DFT results

[LDA (VWN)] trigonal MgZn₂O₃ (#156): calculated bandgap energy = 1.2 eV; vs measured: MgZn2O3 (alloy, P63mc): band gap 3.99 eV (film, optical transmission)
[HSE06@PBE] orthorhombic AlB₃N₃As (#44), with the lattice vectors of AlB₃N₃P: calculated Eg^dir = 2.942 eV
[DFT (r2SCAN)] monoclinic FeCr₂Se₄ (#12), (010) plane strained biaxially by -1.5%: atomic volume = 16 A^3/atom
[DFT (PBE)] diamond (C), (001) plane strained biaxially by -1.5%: theoretical density = 3.591 g cm⁻³, average nearest-neighbour interatomic distance = 1.534 Å, min. C–1NN distance = 1.534 Å, maximum distance from C to its first-shell neighbors = 1.534 Å, strain perpendicular to the (001) plane = 0.365 %; vs measured: unstrained C (diamond, Fd-3m): density 3.51 g/cm³ (type IIa)
[PET-OMat-S (machine-learned potential)] antiperovskite Sc3InC (Pm-3m): bulk elastic modulus = 95 GPa
[GFN1-xTB (tight binding)] tetragonal Pb₃CdTe₄ (#139): energy difference ΔE with respect to the Imma ordered configuration = -3.718 meV/atom
[DFT (r2SCAN)] trigonal CdS (#156): atomic volume = 25 A^3/atom; vs measured: CdS (F-43m): volume 24.81 Å³/atom (diffraction)
[DFT (PBE)] PbSrTi2O6 (I-42m): atomic volume = 12 A^3/atom
[PBE+D3(BJ)] trigonal ordered In₀.₁₂₅Ga₀.₈₇₅Se (#156): effective mass of electrons = 0.10 m₀
[SevenNet-l3i5 (machine-learned potential)] wurtzite MgO (#186): E − E_rocksalt = 76.28 meV/atom
[DFT (r2SCAN)] cubic ordered Sc₀.₇₅Al₀.₂₅N (#215): atomic volume = 13 A^3/atom
[DFT (PBEsol)] orthorhombic CoSO₄ (#63), magnetic moments reversed on every other (001) plane (remark: doubtful: it includes the strain energy of another functional's geometry): ΔE vs. the FM-initialized calculation = -20.72 meV per Co atom